First-principles data

DFT-r2SCAN run on KAuSe2 (P4/mbm), ε_biax = -3% in the (100) plane finished: energy difference ΔE with respect to the unstrained lattice = 10.94 meV atom⁻¹, average in-plane normal stress (+ tensile, − compressive) = -2.147 GPa
r2SCAN+D3(BJ) run on La3CuO6 (P2/m) finished: direction-averaged optical dielectric constant = 5.305, n∞ (orientational average) = 2.303
DFT (LDA) run on Cs3Ag2I (P4/mmm) (remark: doubtful: it relaxed to a cell whose proportions differ from the given one's by over 8%) finished: atomic volume = 39.1 Å3/atom
DFT-HSE06 run on CaMgNb2B8 (Immm) finished: atomic volume = 9.9 Å3/atom
HSE06+D3(BJ) run on GeBiSe3 (P-31m) finished: C33 = 38.32 GPa, C44 = 13.54 GPa, highest Γ-point phonon frequency of the simulation cell = 335.1 cm⁻¹, polycrystalline Poisson's ratio ν (Hill average) = 0.272
PET-MAD-S 1.6 (machine-learned potential) run on GaAlBN3 (Imm2) finished: ΔEf = -0.93 eV per atom
DFT-r2SCAN run on Li2CdCl2Br2 (Cmmm) finished: static relative permittivity = 27.1
DFT-HSE06 run on Y2AgAuTe (P-6m2), at 3 GPa (remark: without LO-TO splitting) finished: highest-frequency Γ mode without LO–TO splitting = 202 cm⁻¹
DFT-HSE06 run on W3Mo3Al2 (P-4m2) (remark: without LO-TO splitting) finished: highest-frequency Γ mode without LO–TO splitting = 361 cm⁻¹
DFT-r2SCAN run on AuAgCl6 (R-3) finished: lowest Γ-point phonon frequency excluding acoustic modes (imaginary reported as negative) = 71.93 cm⁻¹
DFT-PBEsol run on PbRhF6 (R-3) finished: atomic volume = 15.7 Å3/atom
DFT-PBEsol run on Mg3TaPd4 (P4/mmm) finished: theoretical band gap = 0.00 eV
SevenNet-l3i5 (machine-learned potential) run on AgNO3 (R3c) finished: atomic volume = 13.6 Å3/atom [measured: AgNO3 (Pbca): volume = 12.97 Å³/atom (diffraction)]
SevenNet-0 (machine-learned potential) run on Mo2GaC (R3m) finished: atomic volume = 13.6 Å3/atom
rVV10 run on V3PtS3Se5 (P3m1), using the Sn3PtS3Se5 cell parameters finished: theoretical band gap = 0.00 eV
DFT-r2SCAN run on Ti2IrCo5 (Amm2) finished: D(E) averaged from about 0.2 eV below to about 0.2 eV above EF = 1.035 states/eV per atom